Computed values

Task: estimate the PET-MAD-S 1.6+D3(BJ) (machine-learned potential) result for orthorhombic HgBr2 (mercury(II) bromide) (space group Cmc2_1, orthorhombic).
Answer: V/N 32.0 A^3/atom
When HgBr2 (Cmc21) is measured, the volume is 32.73 Å³/atom (diffraction).

Q: What does r2SCAN give for rhombohedral TiVMo2O6 (space group R3, rhombohedral) (remark: doubtful; without LO-TO splitting)?
A: The highest-frequency Γ mode without LO–TO splitting is 606 cm-1.